Calculations on β-Ge3N4 ((0001)-plane biaxial strain: +2%) with r2SCAN+D3(BJ) yield a volume per atom of 12.6 Å³ per atom.

Calculations on HfTiO4 (P21/c, monoclinic) (+2% strain along [100], no Poisson relaxation) with PBEsol (remark: without LO-TO splitting) yield a top zone-centre optical mode of 771 cm⁻¹.

Calculations on InSc2N3 (Immm, orthorhombic) with PET-OMat-S (machine-learned potential) yield a volume per atom of 12.0 Å³ per atom.

Calculations on ThRu2Ge2 (I4/mmm, tetragonal) with MS2 yield a volume per atom of 17.9 Å³ per atom.

With SevenNet-0 (machine-learned potential), we obtain for VHfCN (I-4m2, tetragonal) a formation energy of -0.99 eV per atom.

With PBEsol, we obtain for SnSi2CGe2 (Imm2, orthorhombic) a longest Si–neighbour distance in the first coordination sphere of 2.350 Å.

With PBEsol, we obtain for YLaSiGeO7 (P1, triclinic) (+3.6% (010) biaxial strain, out-of-plane dimension fixed) a theoretical band gap Eg of 4.05 eV.

With r2SCAN, we obtain for WMo3Te8 (Pmm2) a theoretical band gap Eg of 0.91 eV.

With PBEsol, we obtain for γ′-Co4N (+1.6% uniaxial deformation along [111]) an average DOS within approximately ±0.2 eV of the Fermi level of 1.348 states/eV per atom, a spin polarisation of the electronic states near the Fermi level of -78.73 %, a maximum local spin moment of 1.902 μB, a ΔE vs. the undeformed cell of 1.819 meV/atom and a uniaxial tensile stress (negative in compression) of 3.660 GPa. Measurements on Co4N (Pm-3m) find an ordered moment of 1.48 μB (film, for Co, 300 K, XMCD).

Calculations on a nanosheet of TaS2 with LDA (remark: without LO-TO splitting) yield a top zone-centre optical mode of 398 cm⁻¹.

With PBE+D3(BJ), we obtain for In4Se3S (P-6m2, hexagonal) a ρ of 5.323 g/cm^3, a mean NN distance of 2.627 Å, a lattice constant a of 3.994 Å and a lattice parameter c of 32.89 Å.

Calculations on YScAlN3 (P3m1, trigonal) with PBEsol yield a ρ of 4.992 g/cm^3, a mean NN distance of 2.210 Å, a lattice constant a of 3.180 Å, a lattice parameter c of 7.704 Å and an average distance from the Al site to its 6 nearest neighbors of 2.148 Å.